{"compound": "ordered AlPSe₂.₅S₀.₅", "space_group": "Cm, No. 8", "method": "r2SCAN+D3(BJ)", "remark": "doubtful", "orientationally averaged effective hole mass (harmonic average) [m0]": 0.542}
{"compound": "MgMnNi₂C", "space_group": "P4/mmm, No. 123", "method": "r²SCAN", "remark": "not the ground state", "mean density of states in a window of roughly ±0.2 eV centred on EF [states/eV per atom]": 0.653, "spin polarization around the Fermi energy [%]": 15.78, "largest on-site spin moment [μ_B]": 3.076}
{"compound": "NbN", "space_group": "I41md", "system": "-1.2% biaxial strain in the (001) plane", "method": "PBEsol+DMFT", "maximum PM-phase persistent d-shell moment [μ_B]": 0.000, "largest instantaneous d-shell moment m_inst [μ_B]": 1.570}
{"compound": "ordered NiSn₁.₂₅Ge₀.₇₅", "space_group": "P4̄3m, No. 215", "system": "[001] axis strained uniaxially by +2.4%", "method": "HISS", "remark": "doubtful", "mean density of states in a window of roughly ±0.4 eV centred on EF [states/eV per atom]": 0.251}
{"compound": "C15 TiCo₂", "space_group": "Fd3̄m, No. 227", "system": "shear strain of +3.6% between the [001] and [110] directions", "method": "MEAM (force field)", "energy difference ΔE with respect to the unstrained lattice [meV atom⁻¹]": 4.856, "τ_shear [GPa]": 3.570}
{"compound": "MoAgCu2", "space_group": "Pmm2", "method": "r²SCAN", "formation energy from the elements [eV/atom]": 0.46}
{"compound": "HfPt₂S₄Se₂", "space_group": "P3̄m1, No. 164", "method": "rev-vdW-DF2", "remark": "without LO-TO splitting", "ω_max(Γ) [cm-1]": 329}
{"compound": "V₄C₃", "space_group": "Cmmm, No. 65", "method": "vdW-DF2", "remark": "doubtful: it includes the strain energy of another functional's geometry", "formation energy from the elements [eV/atom]": -0.46}
{"compound": "Ba₂Mn₂FeCoP₄", "space_group": "C222, No. 21", "method": "HSE06", "remark": "doubtful: the cells may be in different spin or electronic states, so their differences needn't come from the stated change", "mean density of states in a window of roughly ±0.4 eV centred on EF [states/eV per atom]": 0.400, "max. Γ phonon freq. (computed cell) [cm-1]": 446.6, "energy of mixing ΔE_mix (reference states: BaMnCoP₂ and BaMnFeP₂, both in space group I4̄m2) [meV atom⁻¹]": 280.0}
{"compound": "La₂Al₃Si", "space_group": "Pmm2, No. 25", "method": "OFR2", "formation energy from the elements [eV/atom]": -0.63}
{"compound": "Ta4Mo3Pt", "space_group": "Pmmm", "method": "PBEsol", "average volume per atom [A^3/atom]": 16.3}
{"compound": "Ti₅Mo₄Al", "space_group": "P4/mmm, No. 123", "method": "r2SCAN+SOC", "mean density of states in a window of roughly ±0.2 eV centred on EF [states/eV per atom]": 1.291}
{"compound": "MgRuCoSi", "space_group": "F4̄3m, No. 216", "system": "keeping the MgRuRhSi lattice", "method": "PBEsol", "net magnetic moment μ [Bohr magnetons per atom]": 0.00}
{"compound": "ordered K₁.₅Rb₀.₅GeAs₂", "space_group": "Cm, No. 8", "method": "MACE-MPA-0 (machine-learned potential)", "formation energy from the elements [eV/atom]": -0.39}
{"compound": "Mg₂Si", "space_group": "Fm3̄m, No. 225", "system": "[111] axis strained uniaxially by +2%", "method": "PBEsol", "remark": "doubtful: the gap is so narrow that the bands may be crossed or inverted", "computed band gap [eV]": 0.05, "experiment": "unstrained Mg2Si (Fm-3m): band gap = 0.71 eV (polycrystal)"}
{"compound": "ZrNiAuAl", "space_group": "P3̄m1, No. 164", "method": "PET-OMat-S (machine-learned potential)", "formation energy from the elements [eV/atom]": -0.61}
{"compound": "B2 ZrCo", "space_group": "Pm-3m", "method": "r²SCAN", "remark": "not the ground state; without LO-TO splitting", "ω_max(Γ) [cm-1]": 194}
{"compound": "KLiPdCl6", "space_group": "P312", "system": "-0.8% biaxial strain in the (11-20) plane", "method": "HSE06", "computed direct band gap [eV]": 2.752}
{"compound": "Zr₆ScGa₂N₃", "space_group": "C2/m, No. 12", "method": "r2SCAN+D3(BJ)-ATM", "average volume per atom [A^3/atom]": 16.6}
{"compound": "CdZn3Sn2O8", "space_group": "R-3m", "method": "PBEsol", "C33 [GPa]": 240.2, "C44 [GPa]": 38.63, "Poisson's ratio from the Hill-averaged bulk and shear moduli": 0.375, "longitudinal wave velocity of the polycrystalline aggregate [km/s]": 5.719, "transverse elastic wave velocity in the polycrystal [km/s]": 2.554, "Debye temperature from elastic constants [K]": 373.9}
{"compound": "SrRhAl6", "space_group": "P4/mmm", "method": "r²SCAN", "mean density of states in a window of roughly ±0.2 eV centred on EF [states/eV per atom]": 0.336}
{"compound": "hexagonal perovskite BaNiO₃", "system": "(101̄0) in-plane biaxial strain of +0.75%", "method": "PBEsol", "remark": "without LO-TO splitting", "ω_max(Γ) [cm-1]": 634}
{"compound": "CaAl₂O₄", "space_group": "Cmcm, No. 63", "method": "PBEsol", "average volume per atom [A^3/atom]": 9.5, "experiment": "CaAl2O4 (P21/c): volume = 12.76 Å³/atom (diffraction)"}
{"compound": "BeZnPb₂N₄", "space_group": "I4̄, No. 82", "method": "HSE06", "computed band gap [eV]": 0.41}